Y2ZnGeO6 (R-3) by hybrid DFT (HSE06) → D_calc 6.116 g/cc, nearest-neighbor distance averaged over all atoms 1.971 angstrom, lattice parameter a 5.469 angstrom, cell length c 12.95 angstrom, average Y-site bond length (3 nearest neighbors) 2.214 angstrom
Mg2Hg4TeSe5 (Cm) by hybrid DFT (HSE06) → D_calc 6.460 g/cc, nearest-neighbor distance averaged over all atoms 2.628 angstrom, lattice parameter a 7.558 angstrom, cell length b 13.07 angstrom, cell length c 7.558 angstrom, interaxial angle β in the conventional cell 109.0 deg
CdHgSe2 (R3m) by DFT (r2SCAN) → D_calc 6.696 g/cc, nearest-neighbor distance averaged over all atoms 2.664 angstrom, lattice parameter a 4.358 angstrom, cell length c 42.62 angstrom, average Se-site bond length (4 nearest neighbors) 2.667 angstrom
LiH2I (Pmmn) by r2SCAN+D3(BJ) → D_calc 2.783 g/cc, nearest-neighbor distance averaged over all atoms 1.782 angstrom, lattice parameter a 4.101 angstrom, cell length b 4.107 angstrom, cell length c 9.627 angstrom, average Li-site bond length (6 nearest neighbors) 3.052 angstrom
Na2CoO2 (R-3m) by DFT (r2SCAN) → D_calc 3.126 g/cc, nearest-neighbor distance averaged over all atoms 2.148 angstrom, lattice parameter a 3.104 angstrom, cell length c 26.15 angstrom, average Co-site bond length (6 nearest neighbors) 2.103 angstrom
YLi5F8 (I-4m2) by hybrid DFT (HSE06) → D_calc 3.249 g/cc, nearest-neighbor distance averaged over all atoms 1.944 angstrom, lattice parameter a 6.637 angstrom, cell length c 6.394 angstrom, average Y-site bond length (8 nearest neighbors) 2.279 angstrom
AuPd4In (P3m1) by DFT (r2SCAN) → D_calc 12.44 g/cc, nearest-neighbor distance averaged over all atoms 2.753 angstrom, lattice parameter a 2.930 angstrom, cell length c 13.24 angstrom, average Pd-site bond length (12 nearest neighbors) 2.855 angstrom
CsLiSe (P4/nmm) by DFT-PBEsol → D_calc 4.324 g/cc, nearest-neighbor distance averaged over all atoms 2.955 angstrom, lattice parameter a 4.631 angstrom, cell length c 7.837 angstrom, average Cs-site bond length (9 nearest neighbors) 3.575 angstrom
Cs2Na2SeIBr (I4mm) by DFT (r2SCAN) → D_calc 3.085 g/cc, nearest-neighbor distance averaged over all atoms 3.167 angstrom, lattice parameter a 5.372 angstrom, cell length c 22.30 angstrom, average Se-site bond length (6 nearest neighbors) 3.020 angstrom
TiPdAuIn (F-43m) by DFT (r2SCAN) → D_calc 11.27 g/cc, nearest-neighbor distance averaged over all atoms 2.815 angstrom, lattice parameter a 6.501 angstrom, average Au-site bond length (8 nearest neighbors) 2.815 angstrom
Na2CuPS4 (I-42m) by hybrid DFT (HSE06) → D_calc 2.523 g/cc, nearest-neighbor distance averaged over all atoms 2.261 angstrom, lattice parameter a 5.310 angstrom, cell length c 12.55 angstrom, average P-site bond length (4 nearest neighbors) 2.054 angstrom
NbMo2Se2Te4 (P-6m2) by r2SCAN+rVV10 → D_calc 6.961 g/cc, nearest-neighbor distance averaged over all atoms 2.681 angstrom, lattice parameter a 3.513 angstrom, cell length c 21.28 angstrom, average Nb-site bond length (6 nearest neighbors) 2.612 angstrom
Rb2NaCdF6 (Fm-3m) by DFT (r2SCAN) → D_calc 4.242 g/cc, nearest-neighbor distance averaged over all atoms 2.324 angstrom, lattice parameter a 8.699 angstrom, average Cd-site bond length (6 nearest neighbors) 2.124 angstrom
Zn2Sn2S3Se (R3m) by DFT-PBEsol → D_calc 4.914 g/cc, nearest-neighbor distance averaged over all atoms 2.487 angstrom, lattice parameter a 3.832 angstrom, cell length c 43.32 angstrom, average Zn-site bond length (6 nearest neighbors) 2.819 angstrom
Cs2CaMgF6 (Fm-3m) by DFT (r2SCAN) → D_calc 4.518 g/cc, nearest-neighbor distance averaged over all atoms 2.274 angstrom, lattice parameter a 8.676 angstrom, average Cs-site bond length (12 nearest neighbors) 3.070 angstrom
Au2Al3 (P-3m1) by DFT (r2SCAN) → D_calc 8.917 g/cc, nearest-neighbor distance averaged over all atoms 2.581 angstrom, lattice parameter a 4.286 angstrom, cell length c 5.559 angstrom, average Au-site bond length (11 nearest neighbors) 2.875 angstrom
Zr2CSb (P6_3/mmc) by DFT (r2SCAN) → D_calc 7.278 g/cc, nearest-neighbor distance averaged over all atoms 2.510 angstrom, lattice parameter a 3.462 angstrom, cell length c 13.90 angstrom, average Zr-site bond length (3 nearest neighbors) 2.342 angstrom
CaZnSbH (R-3m) by DFT-PBEsol → D_calc 4.692 g/cc, nearest-neighbor distance averaged over all atoms 2.220 angstrom, lattice parameter a 4.312 angstrom, cell length c 30.09 angstrom, average Sb-site bond length (3 nearest neighbors) 2.640 angstrom
K2AuBi (Cmcm) by DFT (r2SCAN) → D_calc 5.650 g/cc, nearest-neighbor distance averaged over all atoms 3.132 angstrom, lattice parameter a 10.71 angstrom, cell length b 7.860 angstrom, cell length c 6.758 angstrom, average distance between K and its 2 nearest neighbours 3.516 angstrom; vs experiment: a = 10.632 Å (single crystal, single-crystal X-ray diffraction, on the paper's own axes)
RbMgAsBrCl5 (P1) by hybrid DFT (HSE06) → D_calc 2.618 g/cc, nearest-neighbor distance averaged over all atoms 2.587 angstrom, lattice parameter a 6.509 angstrom, cell length b 6.626 angstrom, cell length c 7.470 angstrom, average distance between Cl and its 2 nearest neighbours 2.507 angstrom
BaAg2GeS2Te2 (C2) by hybrid DFT (HSE06) → D_calc 5.361 g/cc, nearest-neighbor distance averaged over all atoms 2.548 angstrom, lattice parameter a 10.02 angstrom, cell length b 8.460 angstrom, cell length c 7.171 angstrom, interaxial angle β in the conventional cell 130.6 deg
Ni2PtMn (P4/mmm) by DFT (r2SCAN) → D_calc 12.15 g/cc, nearest-neighbor distance averaged over all atoms 2.608 angstrom, lattice parameter a 3.691 angstrom, cell length c 3.687 angstrom, average Mn-site bond length (12 nearest neighbors) 2.609 angstrom
Au6CdAg (Cmmm) by DFT (r2SCAN) → D_calc 16.41 g/cc, nearest-neighbor distance averaged over all atoms 2.915 angstrom, lattice parameter a 5.829 angstrom, cell length b 8.296 angstrom, cell length c 5.867 angstrom, average Cd-site bond length (12 nearest neighbors) 2.929 angstrom
LaLuCo2Si2 (Imma) by DFT (r2SCAN) → D_calc 7.296 g/cc, nearest-neighbor distance averaged over all atoms 2.497 angstrom, lattice parameter a 5.436 angstrom, cell length b 5.451 angstrom, average distance between La and its 8 nearest neighbours 3.083 angstrom, average distance between Lu and its 8 nearest neighbours 2.860 angstrom